DFT results

When trigonal copper gallium oxide in P3m1, no. 156 is calculated with MACE-MPA-0 (machine-learned potential), the bulk modulus is 39 GPa. Experiment gives CuGaO2 (delafossite, R-3m) a bulk modulus of 202 GPa (powder).

When rhombohedral In<sub>6</sub>TeO<sub>12</sub> in R-3, no. 148 is calculated with DFT (PBE), the CBM effective mass is 0.17 m₀.

When CaSbO3 in Pm-3m (on the lattice of SrSbO3) is calculated with DFT-LDA, the DOS within ~0.2 eV of E<sub>F</sub> is 0.145 states/eV per atom.

We ran DFT (PBEsol) on CdZnNb2S7 in C2 (+0.75% biaxial strain in the (001) plane) (remark: doubtful) and found that its CBM effective mass is 1.21 m₀.

When hexagonal CaAlGe in P-6m2, no. 187 is calculated with r2SCAN meta-GGA, the average volume per atom is 23 Å³/atom.

When orthorhombic MoRhAl in Pmmm, no. 47 is calculated with SevenNet-0 (machine-learned potential), the E<sub>form</sub> is 0.0 eV/atom.

We ran DFT-LDA on hexagonal B<sub>2</sub>NP in P-6m2, no. 187 and found that its average volume per atom is 12 Å³/atom.

When rhombohedral PbLa<sub>2</sub>TiO<sub>6</sub> in R-3, no. 148 (at 1.5 GPa) is calculated with DFT (PBEsol), the theoretical E<sub>g</sub> (direct) is 2.118 eV.

When SmLa in R-3m is calculated with DFT (PBE), the E<sub>form</sub> is 0.0 eV/atom.

We ran DFT (PBE) on GeSi3O8 in C2/m (+0.5% biaxial strain in the (100) plane) and found that its distance from O to its farthest first-shell neighbor is 1.927 Å and its ε<sub>⊥</sub> (normal to the (100) plane) is -0.461 %.

When a 2D slab of Bi<sub>3</sub>SbTe<sub>6</sub> is calculated with HSE06@PBE, the theoretical VBM–CBM gap is 1.3 eV.

When tetragonal TaCo<sub>2</sub>Al in P4/mmm, no. 123 (spins alternating (001) planes) is calculated with DFT (PBEsol), the DOS within ~0.4 eV of E<sub>F</sub> is 0.928 states/eV per atom, the maximum site-projected spin moment is 0.000 Bohr magnetons and the total energy with respect to the ferromagnetically initialised solution is -5.30 meV per Co atom. Measurements on TaCo2Al (Fm-3m) find an ordered moment of 0.75 μB (for Co).

When hexagonal AsBr2GeK in #187 (at 1.5 GPa) is calculated with PET-MAD-S 1.6 (machine-learned potential), the average volume per atom is 30 Å³/atom.

When hexagonal EuGa<sub>2</sub> in P6/mmm, no. 191 is calculated with DFT (PBEsol), the theoretical VBM–CBM gap is 0.0 eV.

We ran PBE+D4 on GaAlNSb in R3m (at 4 GPa) and found that its theoretical VBM–CBM gap is 0.0 eV.

We ran LAK on orthorhombic TaNbO<sub>5</sub> in Pmn2<sub>1</sub>, no. 31 (remark: doubtful: it includes the strain energy of another functional's geometry) and found that its E<sub>form</sub> is -3.0 eV/atom.